Calculations on α-carbon monoxide (-3.6% uniaxial deformation along [001], cell otherwise fixed) with rev-vdW-DF2 yield an absorption edge at α = 10 μm⁻¹ of 5.734 eV, a reflectance (589 nm) of 3.532 %, a refractive index at 589 nm of 1.463, a 589 nm extinction coefficient of 0.000, a refractive index at 193 nm of 1.620 and a 193 nm extinction coefficient of 0.322. As measured, CO (P213) has a refractive index of 1.3 (film, at 632.8 nm, 20 K, laser interferometry).